First-principles data

As measured, Co2Al5 (P63/mmc) has a formation enthalpy of -290 kJ/mol (experimental value quoted from de Boer et al.). Calculations on Co2Al5 (P6_3/mmc) with WC (remark: doubtful: it includes the strain energy of another functional's geometry) yield a formation energy of -0.46 eV/atom. With TPSS, we obtain for ordered Rb1.5KLi0.5Bi (R-3m) a formation energy of -0.41 eV/atom. With HSE06 hybrid DFT, we obtain for LaYS3 (P2_1/m) a formation energy of -2.39 eV/atom. With rVV10, we obtain for half-Heusler ZrNiGe (F-43m) (remark: doubtful: it includes the strain energy of another functional's geometry) a formation energy of -0.70 eV/atom. With DFT (PBEsol), we obtain for Ba2Cu2Cr2TeS5 (Pm) a formation energy of -0.98 eV/atom. With HSE06 hybrid DFT, we obtain for SrPt2GaAl (I-4m2) (remark: doubtful: it includes the strain energy of another functional's geometry) a formation energy of -0.99 eV/atom. Calculations on ordered K2.5Li0.5As (R-3m) with DFT (PBEsol) yield a formation energy of -0.36 eV/atom. Calculations on ScGe3 (P63/mmc) with LAK (remark: doubtful: it includes the strain energy of another functional's geometry) yield a formation energy of -0.06 eV/atom. Calculations on ordered Na0.5Li0.5AlSe2 (I-4) with DFT (PBEsol) yield a formation energy of -1.01 eV/atom. With r2SCAN meta-GGA, we obtain for MgInSnBi (P4mm) a formation energy of 0.00 eV/atom. Calculations on V3Ru (Cmcm) with DFT (PBEsol) yield a formation energy of -0.30 eV/atom. With TM, we obtain for SnGe5 (Cmc2_1) (remark: doubtful: it includes the strain energy of another functional's geometry) a formation energy of 0.04 eV/atom. Calculations on SrPdP (P-6m2) with r2SCAN meta-GGA yield a formation energy of -1.13 eV/atom. Calculations on Fe7Ga3 (C2/m) with OFR2 (remark: doubtful: it includes the strain energy of another functional's geometry) yield a formation energy of -0.12 eV/atom. Calculations on Pb5GeSe6 (P-62m) with HSE06 hybrid DFT yield a formation energy of -0.41 eV/atom. Calculations on Pd5BiSe2 (I4/mmm) with r²SCAN+D3(BJ) yield a formation energy of -0.27 eV/atom. With DFT (PBEsol), we obtain for Sc6AlGaO (F-43m) a formation energy of -0.99 eV/atom. With rMS-RPBEl, we obtain for SrLa2Ag6 (P6/mmm) (remark: doubtful: it includes the strain energy of another functional's geometry) a formation energy of -0.29 eV/atom. With r²SCAN+rVV10+SOC, we obtain for Zr4Ag3AuZn8 (Imm2) (remark: doubtful: it includes the strain energy of another functional's geometry) a formation energy of -0.27 eV/atom. With HSE06 hybrid DFT, we obtain for triclinic BiNbO4 a formation energy of -2.14 eV/atom. Calculations on layered perovskite Sr2RuO4 (I4/mmm) with SevenNet-l3i5 (machine-learned potential) yield a formation energy of -2.08 eV/atom. With DFT-LDA, we obtain for MgPt2Al (P4/mmm) (remark: doubtful: it includes the strain energy of another functional's geometry) a formation energy of -0.96 eV/atom. Calculations on Y3TaO7 (C2221) with SCAN (remark: doubtful: it includes the strain energy of another functional's geometry) yield a formation energy of -3.79 eV/atom. Calculations on GeSi2 (P21/m) with rev-vdW-DF2 (remark: doubtful: it includes the strain energy of another functional's geometry) yield a formation energy of 0.03 eV/atom. With MS1, we obtain for Cs3Au2Br (P4/mmm) a formation energy of -0.81 eV/atom. With DFT (PBEsol), we obtain for Mg2ZnSSe2 (Cmc21) a formation energy of -1.09 eV/atom. With DFT-LDA, we obtain for HfTaNiSi2 (C2/m) (remark: doubtful: it includes the strain energy of another functional's geometry) a formation energy of -0.83 eV/atom. Calculations on ZrTa2WC4 (C2/m) with PET-OMat-S (machine-learned potential) yield a formation energy of -0.52 eV/atom. Calculations on Rh5NiIn6 (P2/m) with r²SCAN+rVV10 yield a formation energy of -0.46 eV/atom. Calculations on TiGa3O6 (R3) with rMS-RPBEl (remark: doubtful: it includes the strain energy of another functional's geometry) yield a formation energy of -1.88 eV/atom. With DFT (PBEsol), we obtain for Mn3Fe2Ge3 (P63/mcm) a formation energy of -0.13 eV/atom. Calculations on alpha-Zr2N2S with DFT-LDA (remark: doubtful: it includes the strain energy of another functional's geometry) yield a formation energy of -2.04 eV/atom.